Simulation summary

We ran sX-LDA on the (11-20) surface of Ca2MgO3 (P-3m1) (9.7 Å film) and found that its calculated band gap is 3.4 eV.
When a neutral Bi-on-Pt antisite (next to 4 Bi and 8 Pt) in MgPt6Bi (P4/mmm) (32-atom cell, from the pure elements) is calculated with r2SCAN+D3(BJ), the formation energy is 3.0 eV.
We ran SevenNet-l3i5 (machine-learned potential) on ScPtNiGa (P63mc) and found that its formation energy is -0.8 eV per atom.
When an Au-for-Pt substitution in Mg2PdPt (Cmmm) (25% Au doping) is calculated with BEEF-vdW, the density of states within about 0.4 eV of the Fermi level is 0.289 states/eV per atom.
We ran LDA on the (10-10) surface of Y3PdIn2Al3 (P-62m) (6.2 Å film) (remark: doubtful: it includes the strain energy of another functional's geometry) and found that its surface energy is 1.5 J/m².
We ran DD-RSH-CAM on a neutral Ga vacancy (site 3 of 3) in In3Ga5N8 (Cm) (32-atom cell) (remark: doubtful: the moment doesn't fit the electron count, so bands are partly filled on this k-mesh) and found that its net spin moment of the cell is 2 μB and its largest spin moment on one atom is 0.613 μB.
We ran r2SCAN on AgTa7 (Im-3m) and found that its density is 16.00 g/cm³, its mean distance to the nearest neighbour is 2.850 Å, its lattice constant a is 6.583 Å, its mean distance from Ta to its 8 nearest neighbours is 2.850 Å and its mean distance from Ag to its 8 nearest neighbours is 2.850 Å.
When a 2D slab of Al2Te5 (C2/m) (2 monolayers) is calculated with LDA, the ionization potential is 5.0 eV.
We ran SevenNet-0 (machine-learned potential) on Fe5TaTi4 (P4/mmm) and found that its lowest optical phonon at the zone centre (negative if imaginary) is 18.48 cm⁻¹.
When the (100) surface of Sr4PbS5 (I4/mmm) (8.4 Å film) is calculated with r2SCAN, the electron affinity is 2.4 eV.
When B2 CoTi is calculated with r2SCAN, the lattice constant a is 2.988 Å. As measured, it has a = 2.986 Å (CsCl type).
We ran HSEsol on W4Ir5Zn (P4/mmm) and found that its density of states within about 0.2 eV of the Fermi level is 0.334 states/eV per atom.
We ran PBEsol on the (1 0 0) surface plane of Ca2Pb (Pnma) (11.0 Å slab) and found that its calculated smallest direct gap is 0.506 eV. As measured, bulk Ca2Pb (Pnma) has a band gap of 0.46 eV (temperature dependence of resistivity).
We ran r2SCAN on a Li-for-Al substitution (next to 7 Al and 5 Mn) in gamma2-Al8Mn5 (R3m) (1 out of 16) and found that its density of states within about 0.4 eV of the Fermi level is 0.472 states/eV per atom, its spin polarisation near the Fermi level is -27.80 %, its net spin moment of the cell is 28.93 μB and its largest spin moment on one atom is 3.361 μB.
We ran PBEsol on the (001) surface of LiAlSi2O6 (C2/c) (4.9 Å film) and found that its electron affinity is 3.5 eV.
When a neutral Ni vacancy defect (site 1 of 4) in CoNi9Zr2 (P4/mmm) (calculated in a cell of 48 atoms) is calculated with r2SCAN, the density of states within about 0.4 eV of the Fermi level is 0.609 states/eV per atom, the spin polarisation near the Fermi level is -62.94 %, the net spin moment of the cell is 16.67 μB and the largest spin moment on one atom is 2.204 μB.